r2SCAN predicts that Sc6Co2Al (space group #71) has an E_f of -0.2 eV atom⁻¹.

DD-RSH-CAM with spin-orbit coupling gives CuPt-ordered In0.5Ga0.5P a calculated E_g of 1.5 eV. Experiment gives it a band gap of 1.8 eV (CuPt-ordered, 298 K, approximate, spontaneously ordered sample).

r2SCAN+U predicts that CaCu3Sn4O12 (space group #204) has a shear modulus G of 97 GPa and a Young's modulus E of 250 GPa.

r2SCAN+rVV10 predicts that Mg2SnSe4 (space group I-4) has a mean atomic volume of 28 Å3/atom.

r2SCAN gives CaSbO3 (space group #146) a magnetic moment of 0.0 μB per atom.

r2SCAN gives the (11-2) face of Sr2Pd2Sb (space group #15) a work function φ of 3.1 eV.

r2SCAN predicts that a neutral Se vacancy in CuPdAsSe2 (space group Cmc21) (Se-rich) has an E_f of 1.6 eV.

r2SCAN, against HSE06's band edges gives Na_i in barium pentatitanate (space group #14) a position of the defect's donor level below E_CBM of 0.43 eV and a distance of the deepest charge transition level from the closer band edge of 0.43 eV.

r2SCAN predicts that CoZnSb2 (space group #164) has a bulk elastic modulus of 93 GPa.

r2SCAN gives CsPbPS4 (space group Pnma) a mean atomic volume of 29 Å3/atom. As measured, it has a volume of 28.09 Å³/atom (293 K, diffraction).

a fit to the RPA's screening (on r2SCAN's bands) predicts that CdIn4As4Se (space group #160) has a screening wavenumber of 1.14 Å⁻¹.

r2SCAN predicts that Zr4Tl2S (space group C2/m) has a magnetic moment of 0.0 μB per atom.

r2SCAN+U gives MgFe2PdO6 (space group R3) a shear modulus G of 90 GPa and a Young's modulus E of 234 GPa.

r2SCAN+rVV10 predicts that Cu6VWSe8 (space group #216) has a density of 6.01 g/cm^3, an energy above the convex hull of competing phases of 38 meV atom⁻¹ and a cohesive energy per atom of 4.14 eV atom⁻¹.

r2SCAN predicts that the (111) face of Cu6ScO8 (space group #225) has a surface formation energy of 0.9 J m⁻².

r2SCAN gives Hf4Co2In3Ga2 (space group C2/m) a shear modulus G of 45 GPa and a Young's modulus E of 119 GPa.

r2SCAN gives BeIn2SiN4 (space group #121) a shear modulus G of 88 GPa and a Young's modulus E of 226 GPa.

derived from r2SCAN+rVV10, and from the RPA on the lowest face (on RPBE's orbitals, with r2SCAN+rVV10's relaxation) gives Ba2ZrSe2S2 (space group I4/mmm) a Griffith fracture toughness (RPA) of 0.253 MPa √m.

r2SCAN gives Bi2MgMnO6 (space group R3) a bulk elastic modulus of 115 GPa.

r2SCAN predicts that the (100) face of LiMgAg3 (space group #11) has a surface formation energy of 0.9 J m⁻².

r2SCAN+rVV10 gives CaEuN2 (space group #12) a shear modulus G of 45 GPa and a Young's modulus E of 108 GPa.

r2SCAN gives Vac_O^{0} in aluminum orthoniobate (space group #60) (O-rich) an E_f of 6.5 eV.

HSE06 predicts that BaGe7N10 (space group #7) has a calculated E_g of 3.8 eV.

r2SCAN+U ΔSCF, scaled to measurement predicts that BaAl2Si2O8 (space group P-3) has an estimated energy of the first Ce³⁺ 4f–5d absorption band of 4.36 eV.

r2SCAN+rVV10 gives BeIn2Se4 (space group I-4) a hydrogenic donor ionization energy E_D of 26.2 meV, a donor Bohr radius of 27.2 Å and an effective static dielectric constant seen by a point charge of 10.1.

r2SCAN predicts that PrNiSn2 (space group #63) has a bulk elastic modulus of 85 GPa.

HSE06 predicts that Ca4HfN4 (space group #2) has a calculated smallest valence-to-conduction band separation at the same k-point of 2.28 eV.

r2SCAN predicts that Ta4W14Si36C (space group #6) (ISPIN = 1) has a calculated E_g of 0.0 eV.

r2SCAN gives a dilute Hf solute in V6Fe7 (space group R-3m) a dissolution energy of hafnium of -0.73 eV, a solution energy of Hf referenced to its chemical potential at saturation of -0.28 eV and a lattice volume change per dissolved hafnium atom of 7.2 Å³.

r2SCAN+rVV10 predicts that LiCd2GaS4 (space group #121) has a mean atomic volume of 22 Å3/atom.

r2SCAN gives the (100) face of YIn3Al8Sb12 (space group #1) a surface formation energy of 0.6 J m⁻².

r2SCAN predicts that SrRhBi (space group #62) (elements: metals) (remark: another defect is cheaper) has a ΔE for the lowest-energy site swap of two unlike atoms of 1.77 eV.